Simulation summary

Q: What does r2SCAN give for Pm2GeO5 in P21/c?
A: The average volume per atom is 14.2 Å³ per atom.

Q: What does r2SCAN give for SiB$_{4}$O$_{8}$ in I$\bar{4}$?
A: The average volume per atom is 13.4 Å³ per atom.

Q: What does r2SCAN give for Ruddlesden-Popper Sr2TiO4 in I4/mmm?
A: The average volume per atom is 13.6 Å³ per atom.
When it is measured, the volume is 13.58 Å³/atom (diffraction).

Task: estimate the HSE06 result for witherite (barium carbonate).
Answer: average volume per atom 15.4 Å³ per atom
When it is measured, the volume is 15.22 Å³/atom (diffraction).